Computed values

2H-CuYO$_2$ (P6$_3$/mmc), +1% biaxial strain in the (0001) plane by DFT-PBEsol (remark: without LO-TO splitting) => highest phonon wavenumber at q = 0 (without LO–TO splitting) 728 cm⁻¹
SrZrSi2O7 (C2) by DFT-PBEsol => average volume per atom 12.9 Å³ per atom [experimental value: SrZrSi2O7 (P21/c): volume = 13.28 Å³/atom (295 K, diffraction)]
SrCa$_2$O$_3$ (P$\bar{3}$m1) by DFT-PBEsol => average volume per atom 14.7 Å³ per atom
HgSnBiAs (I212121) by r2SCAN+SOC => electronic DOS in a window of about ±0.2 eV centered on the Fermi energy 0.112 states/eV per atom
CsTiO6I (P312) by MACE-MPA-0+D3(BJ) (machine-learned potential) => average volume per atom 17.8 Å³ per atom
TlCl2Br (Cm), at 3 GPa by HSE06+D3 => computed direct gap E$_g$,dir 2.970 eV
Al$_3$In$_3$P$_5$Sb (Cm) by DFT (r2SCAN) => hole effective mass (harmonic mean over directions) 0.304 m₀
In$_5$RuY (P4/mmm) by MS1 => computed VBM–CBM gap 0.00 eV
C40 VSi2 (P6422) by DFT-PBEsol => ab-plane electron-phonon resistivity at 300 K 61.86 micro-ohm cm, c-axis ρ$_e$-ph at 300 K 32.61 micro-ohm cm, e-ph coupling constant 0.369, 300 K electron mean free path 4.235 nm [experimental value: resistivity = 59.6 μΩ cm (CrSi2 type, single crystal, in the basal plane, 298 K), resistivity = 34.13 μΩ cm (single crystal, along c, 293 K)]
VRbN$_2$ (Fd$\bar{3}$m) by SCAN => average volume per atom 17.6 Å³ per atom
Sc$_2$As$_2$STe$_5$ (R3m) by hybrid DFT (HSE06) => computed direct gap E$_g$,dir 1.271 eV
Ca3CdO4 (Pmmm) by vdW-DF2 => electron band mass 0.35 m₀